## rutile SnO2 [P42/mnm], +1% biaxial strain in the (001) plane
PBE+D3 results
atomic volume: 12.8 Å³/atom
lab value: unstrained SnO2 (P42/mnm): volume = 11.92 Å³/atom (diffraction)

## Lu2NiVO6 [P21/c]
PBE+U results
atomic volume: 10.9 Å³/atom

## shandite-type Rh<sub>3</sub>Pb<sub>2</sub>Se<sub>2</sub>
MACE-MPA-0 (machine-learned potential) results
atomic volume: 20.6 Å³/atom

## rock-salt SnTe [Fm-3m], +2% (001) biaxial strain
MACE-MPA-0 (machine-learned potential) results
atomic volume: 33.9 Å³/atom
lab value: unstrained SnTe (Fm-3m): volume = 31.45 Å³/atom (diffraction)

## HfTiSiGe [Pm], -3% biaxial strain in the (001) plane
DFT (r2SCAN) results
atomic volume: 16.0 Å³/atom

## LiAuF6 [R-3], +1.6% biaxial strain in the (0001) plane
DFT (PBEsol) results
remark: doubtful
atomic volume: 12.9 Å³/atom

## orthorhombic ordered W<sub>0.5</sub>Mo<sub>0.5</sub>N [Pmma], +1.2% (010) biaxial strain
PET-OMat-S (machine-learned potential) results
atomic volume: 10.3 Å³/atom

## zinc-blende ZnSe [F-43m]
DFT (LDA) results
atomic volume: 21.8 Å³/atom
lab value: volume = 22.55 Å³/atom (diffraction)